First-principles data

- rhombohedral Zr2NiCo3 [R-3m, no. 166]: EAM (force field) incompressibility 160 GPa
- TlAlH4 [P4/mmm]: r2SCAN meta-GGA (remark: doubtful: it includes the strain energy of another functional's geometry) formation energy per atom 0.07 eV per atom
- hexagonal SnS (stannous sulfide) [P-6m2, no. 187]: DFT-LDA minimum optical phonon frequency ω_min at the Γ point (imaginary modes negative) -84.89 1/cm
- ZnI2O6 [P21], -1.5% biaxial strain in the (001) plane: DFT (PBEsol) total energy per atom referenced to zero strain 1.621 meV per atom, mean in-plane stress (negative in compression) -1.016 GPa
- Ba2TiSnO6 [Pmm2], +1.6% uniaxial strain along [001], other dimensions held: r2SCAN meta-GGA (remark: doubtful) direction-averaged hole mass mh (harmonic mean) 1.184 m₀
- monoclinic Nb2PtNiSi2 [P2_1/m, no. 11]: MACE-MPA-0 (machine-learned potential) V/N 14.5 Å^3/atom
- hexagonal LaRu3Si2 [P6/mmm, no. 191]: DFT (PBEsol) density 8.442 g/cc, mean NN distance 2.556 Å, a 5.614 Å, lattice parameter c 3.591 Å, average distance from the Ru site to its 8 nearest neighbors 2.613 Å; vs measured: a = 5.676, c = 3.558 Å (powder XRD at room temperature)
- trigonal Y2AlN3 [P-3m1, no. 164], at a pressure of 3 GPa: DFT-LDA calculated VBM–CBM gap 0.38 eV